DFT results

| compound | space group | system | expt. | method | remark | atomic volume [Å3/atom] |
|---|---|---|---|---|---|---|
| PdCo$_{2}$Sn$_{4}$ | C2/m, monoclinic | (100) plane strained biaxially by -0.8% | - | HISS | - | 18 |
| MnPt$_{3}$ | P4/mmm, tetragonal | - | MnPt3 (Pm-3m): volume 14.83 Å³/atom (diffraction) | OFR2 | not the ground state | 15 |
| Mg7P3 | P63mc | - | - | r²SCAN | - | 20 |
| ZrSnS$_{2}$Se$_{2}$ | Cm, monoclinic | (010) plane strained biaxially by +1.5% | - | PET-MAD-S 1.6 (machine-learned potential) | - | 26 |
| Cs$_{2}$UO$_{4}$ | I4/mmm, tetragonal | - | - | LDA+SOC | - | 19 |
| Ca2Ag2GaSn3 | Cm | at 0.5 GPa | - | MACE-MPA-0 (machine-learned potential) | - | 24 |
| MoCo$_{5}$ | Cmmm, orthorhombic | (100) plane strained biaxially by +3% | - | GGA-PBEsol | - | 11 |
| HfTi$_{2}$Cr$_{2}$N$_{5}$ | R3m, rhombohedral | - | - | GGA-PBEsol | - | 9 |
| Sr$_{2}$SnO$_{4}$ | P2$_{1}$/c, monoclinic | +1.6% uniaxial strain parallel to [010] | - | GGA-PBEsol | - | 16 |
| TiV$_{2}$Cr | Immm, orthorhombic | - | - | MACE-MPA-0 (machine-learned potential) | - | 14 |
| Sr$_{2}$Au$_{2}$InGa$_{5}$ | C2, monoclinic | - | - | r2SCAN+SOC | - | 22 |
| ZrSnPtSe$_{6}$ | P3m1, trigonal | (0001) plane strained biaxially by +3% | - | r2SCAN+D3(BJ) | - | 25 |
| C26H10N4S4 | P-1 | - | volume 12.22 Å³/atom (298 K, diffraction) | SevenNet-0+D3(BJ) (machine-learned potential) | - | 12 |
| Ta$_{8}$Ru$_{3}$Zn | P4/mmm, tetragonal | - | - | r²SCAN | - | 16 |
| tetragonal CaTiO$_{3}$ | - | - | volume 11.76 Å³/atom (298 K, diffraction) | GGA-PBEsol | - | 11 |
| PdS | P6$_{3}$/mmc, hexagonal | (0001) plane strained biaxially by +1% | unstrained PdS (P42/m): volume 17.07 Å³/atom (diffraction) | GGA-PBEsol | - | 16 |
| BaPb2Nb2O8 | R3m | - | - | GGA-PBEsol | - | 17 |
| ZnBe2BaB2O6F2 | P-3, trigonal | at 8 GPa | - | SevenNet-l3i5 (machine-learned potential) | - | 10 |
| LaIr$_{2}$Ga$_{2}$ | P4/nmm, tetragonal | - | - | r2SCAN+rVV10 | - | 19 |
| Cs$_{2}$Ba$_{2}$AsSb | P4mm, tetragonal | - | - | SevenNet-0 (machine-learned potential) | doubtful: it relaxed to a cell whose proportions differ from the given one's by over 8% | 50 |
| Cu$_{7}$Cd | Fm$\bar{3}$m, cubic | - | - | PET-OMat-S (machine-learned potential) | - | 13 |
| Ta$_{3}$Fe$_{5}$ | R32, rhombohedral | - | - | MACE-MPA-0 (machine-learned potential) | - | 14 |
| Mg3HgZnS5 | R3m | - | - | HSE | - | 23 |
| LaYbH$_{2}$O$_{4}$ | Pm, monoclinic | (100) plane strained biaxially by -0.8% | - | r²SCAN | - | 12 |